Within GLLB-SC, rock-salt CaO (Fm-3m) is found to have an electron effective mass of 0.63 electron masses. When CaO (phase not stated) is measured, the electron mass is 0.5 m_e (700 K, Hall mobility). Ti2VCN2 (I4mm) (on the lattice of Ti2HfCN2) was studied in GGA-PBE, where its density of states within about 0.2 eV of the Fermi level equals 0.521 states/eV per atom. PdAuSn (I4/mmm) was studied in GGA-PBEsol, where its bulk modulus equals 129 GPa. B3 ZnO (+1.5% biaxial strain in the (001) plane) was studied in PET-OMat-S (machine-learned potential), where its mean lattice thermal conductivity at 300 K equals 50.32 W/(m K), its lattice thermal conductivity across the c axis at 300 K equals 49.73 W/(m K), its lattice thermal conductivity along the c axis at 300 K equals 51.48 W/(m K) and its mean lattice thermal conductivity at 300 K with a single isotope of each element equals 54.87 W/(m K). In experiments on unstrained ZnO (P63mc), the thermal conductivity is 54 W/(m K) (single crystal, along c, 300 K). In experiments on unstrained ZnO (wurtzite, P63mc), the thermal conductivity is 0.54 W/(cm K) (300 K) and the thermal conductivity is 60 W/(m K) (in the basal plane). Within GGA-PBE, C15 Pt2La (Fd-3m) is found to have a volume of 20.3 Å³ per atom. In experiments on it, the volume is 19.63 Å³/atom (diffraction). HfWC (P3m1) was studied in r²SCAN, where its elastic constant C13 equals 137.5 GPa, its elastic constant C33 equals 491.3 GPa, its elastic constant C44 equals 121.4 GPa, its Drude plasma energy (mean over directions) equals 1.519 eV, its Drude plasma energy (in the basal plane) equals 1.510 eV and its Drude plasma energy (along c) equals 1.537 eV. Within MACE-MPA-0 (machine-learned potential), HfZrV2N4 (P4/mmm) is found to have a shear modulus (Hill average) of 102.5 GPa, a Young's modulus (Hill average) of 268.3 GPa, an elastic constant C11 of 384.2 GPa, an elastic constant C12 of 176.2 GPa, an elastic constant C13 of 145.8 GPa and an elastic constant C33 of 405.9 GPa. Within GGA-PBE, BaB6 (Pm-3m) (remark: without LO-TO splitting) is found to have a highest zone-center phonon of 1101 cm⁻¹.